Calculated properties

* tetragonal In$_{4}$TaHf in P4/mmm, -2% biaxial strain in the (001) plane: HISS+SOC volume per atom 21.4 Å3/atom
* trigonal IrPbCsH$_{6}$ in P3m1, on the lattice of RbPbIrH6: HSE06 hybrid DFT theoretical electronic band gap 3.03 eV
* Sn3Si4Ge7 in R3m: HSE06 hybrid DFT (remark: doubtful) theoretical electronic band gap 0.23 eV
* tetragonal AlAu$_{2}$Cd in P4/mmm: DFT (PBEsol) lowest Γ-point phonon frequency excluding acoustic modes (imaginary reported as negative) 52.57 1/cm, ρ$_{ph}$(300 K) in the ab plane 10.36 μΩ·cm, phonon resistivity ρ$_{ph}$ parallel to c at T = 300 K 11.05 μΩ·cm, total EPC strength λ 0.514, electronic mean free path at T = 300 K 11.73 nm
* hexagonal titanium diboride: r2SCAN meta-GGA volume per atom 8.5 Å3/atom [lab value: volume = 8.55 Å³/atom (diffraction)]
* trigonal TiSi$_{3}$C$_{4}$ in P3m1: mBEEF volume per atom 10.9 Å3/atom
* tetragonal TiHf$_{2}$Sb in P4/mmm: PET-OMat-S (machine-learned potential) Hill-averaged shear modulus G$_{H}$ 49.46 GPa, Young's modulus (Voigt–Reuss–Hill average) 129.3 GPa, C$_{11}$ 149.5 GPa, C$_{12}$ 111.1 GPa, C$_{13}$ 71.24 GPa, C$_{33}$ 199.4 GPa
* rhombohedral AlIn$_{4}$AsSb$_{4}$ in R3m: DFT (PBEsol) compression modulus 47 GPa
* tetragonal Nb$_{2}$Se in P4/nmm: SCAN+rVV10 D(E) averaged from about 0.2 eV below to about 0.2 eV above E$_{F}$ 0.568 states/eV per atom
* hexagonal CuAl in P6/mmm, -2.4% uniaxial strain along [1-100]: AM05 theoretical electronic band gap 0.00 eV [lab value: unstrained CuAl (body-centered orthorhombic): band gap = 0 eV (metallic, no gap)]
* Rb2HgSnTe4 in I-42m: PET-OMAD-S (machine-learned potential) Hill-averaged shear modulus G$_{H}$ 8.64 GPa, Young's modulus (Voigt–Reuss–Hill average) 21.98 GPa, C$_{11}$ 28.30 GPa, C$_{12}$ 8.92 GPa, C$_{13}$ 8.24 GPa, C$_{33}$ 38.20 GPa
* cubic HgRbCsTe in F$\bar{4}$3m: SevenNet-0+D3(BJ) (machine-learned potential) volume per atom 40.0 Å3/atom